[DFT-r2SCAN] kyawthuite (BiSbO₄): volume per atom = 13.2 Å3/atom; vs experiment: volume 12.86 Å³/atom (293 K, diffraction)